Simulation summary

We ran DFT (PBEsol) on Hf3IrPdIn3 in P-6, hexagonal ((11-20) biaxial strain, ε = +1%) and found that its average DOS within approximately ±0.2 eV of the Fermi level is 0.394 states/eV per atom and its average in-plane normal stress (+ tensile, − compressive) is 1.920 GPa. We ran rVV10 on C2H6Cl5TaS in Cmc21, orthorhombic and found that its lowest zone-centre optic mode frequency (negative when imaginary) is 13.73 1/cm. When Li2Ta2SeS3 in P3m1 is calculated with DFT-LDA, the average volume per atom is 15.4 Å³/atom. When MnFeGa in Pnma, orthorhombic is calculated with DFT (PBEsol), the B_0 is 154 GPa. We ran PBEsol+DMFT on Pd6SbTe2 in I4mm, tetragonal ((001) biaxial strain, ε = +0.5%) and found that its maximum PM-phase persistent d-shell moment is 0.026 μ_B, its maximum equal-time d-shell moment is 0.721 μ_B and its QP mass enhancement is 1.039. We ran r2SCAN meta-GGA on Y4PtTe3 in Cmmm, orthorhombic and found that its theoretical density is 6.745 g/cm^3, its avg. NN distance r_NN is 2.954 Å, its a is 8.856 Å, its b-axis length is 12.33 Å, its unit-cell parameter c is 4.210 Å and its average distance from the Pt site to its 6 nearest neighbors is 2.842 Å. We ran HSE06 hybrid DFT on La3Rh2CdGa2 in Amm2 and found that its calculated bandgap energy is 0.00 eV. When ZnHgSSe in P3m1 (on the lattice of CdHgSSe) is calculated with DFT (PBEsol), the avg. NN distance r_NN is 2.497 Å and the average distance from the Zn site to its 4 nearest neighbors is 2.533 Å. We ran DFT (PBEsol) on Nb3Ge2 in P4/mbm, tetragonal and found that its average volume per atom is 16.4 Å³/atom. We ran r2SCAN meta-GGA on ordered In0.5Ga0.5P0.75As0.25 in Pm, monoclinic ((001) biaxial strain, ε = -0.75%) and found that its hole effective mass (harmonic mean over directions) is 0.175 m_0, its energy relative to the unstrained structure is 1.432 meV per atom and its average in-plane normal stress (+ tensile, − compressive) is -1.211 GPa. When Pb8Te3SeH8 in C2/m, monoclinic is calculated with PET-OMat-S (machine-learned potential), the enthalpy of formation is 0.08 eV/atom. When K2CuC2O6 in Fdd2, orthorhombic (P = 3 GPa) is calculated with HLE16, the largest local magnetic moment (spin contribution) is 0.468 μ_B. When Zr4N4AtI3 in P-1, triclinic is calculated with PET-MAD-S 1.6+D3(BJ) (machine-learned potential), the B_0 is 39 GPa. We ran r2SCAN meta-GGA on Hf4MoC2N3 in I4mm, tetragonal and found that its average DOS within approximately ±0.2 eV of the Fermi level is 0.356 states/eV per atom. We ran SevenNet-l3i5 (machine-learned potential) on BaCu2Ge in P63/mmc, hexagonal and found that its B_0 is 54 GPa. When LaFeO3 in Imma, orthorhombic is calculated with DFT (PBEsol) (remark: doubtful), the average volume per atom is 11.2 Å³/atom. Experimentally, LaFeO3 (Pnma) has a volume of 12.14 Å³/atom (275 K, diffraction). We ran MN15-L on NaMgAsI6 in P312, trigonal and found that its hole effective mass (harmonic mean over directions) is 1.264 m_0. We ran r2SCAN meta-GGA on Sr2TiRuO6 in Fm-3m, cubic and found that its average volume per atom is 12.0 Å³/atom. When ordered KLi2Sb0.5As0.5 in Pmm2, orthorhombic ((001) biaxial strain, ε = +2.25%) is calculated with MACE-MPA-0 (machine-learned potential), the energy relative to the unstrained structure is 4.211 meV per atom and the average in-plane normal stress (+ tensile, − compressive) is 1.146 GPa. We ran r2SCAN meta-GGA on MnCo4Al2Cd in Pmmm, orthorhombic (at the lattice parameters of MnCo4Al2In) and found that its average DOS within approximately ±0.2 eV of the Fermi level is 0.541 states/eV per atom, its near-E_F spin polarization is 3.52 % and its largest local magnetic moment (spin contribution) is 3.142 μ_B. We ran DFT (PBEsol) on Mn2FePtPd2 in P4mm (+3% uniaxial strain along [110], other dimensions held) (remark: not the ground state) and found that its net magnetization is 2.02 μB per atom. We ran sX-LDA on IrSnTe in P21/c, monoclinic and found that its absorption edge at α = 10 μm⁻¹ is 1.132 eV, its reflectance (589 nm) is 47.79 %, its index of refraction at 589 nm is 4.742, its extinction coefficient at 589 nm is 1.833, its index of refraction at 193 nm is 1.340 and its extinction coefficient at 193 nm is 2.378. We ran r2SCAN0 on C16H10ZnN4O2 in P-1, triclinic and found that its calculated bandgap energy is 4.32 eV. We ran r2SCAN meta-GGA on Fe2GaC in P63/mmc, hexagonal (remark: not the ground state) and found that its net magnetization is 0.76 μB per atom. We ran r2SCAN meta-GGA on SnGe5Se6 in P2/m, monoclinic and found that its average volume per atom is 23.0 Å³/atom. When CdPb3SSe3 in Imm2, orthorhombic (ordered Imm2 structure with 50% unlike-atom pairs) is calculated with DFT-LDA (remark: doubtful: it includes the strain energy of another functional's geometry), the energy relative to the ordered Amm2 structure is 10.25 meV per atom. When RbMgCrI6 in P312 is calculated with PET-OMat-S (machine-learned potential) (remark: without LO-TO splitting), the maximum zone-center phonon frequency (no LO-TO splitting) is 232 1/cm. When γ-TeO2 is calculated with HSE06 hybrid DFT, the effective mass of electrons is 0.71 m_0. When LaSr3Pd in I4mm, tetragonal is calculated with AM05, the enthalpy of formation is -0.13 eV/atom. When Ru2As3N in Pm, monoclinic is calculated with r2SCAN+rVV10 (remark: doubtful: it includes the strain energy of another functional's geometry), the enthalpy of formation is -0.04 eV/atom. We ran HSE06 hybrid DFT on NbWO4 in Cmmm, orthorhombic and found that its calculated bandgap energy is 0.00 eV. We ran DFT (PBEsol) on Ag3Mn3VS8 in R-3m, rhombohedral ((0001) biaxial strain, ε = +1.5%) and found that its average DOS within approximately ±0.4 eV of the Fermi level is 0.559 states/eV per atom, its near-E_F spin polarization is 18.90 %, its largest local magnetic moment (spin contribution) is 3.309 μ_B, its energy relative to the unstrained structure is 1.321 meV per atom and its average in-plane normal stress (+ tensile, − compressive) is 0.775 GPa.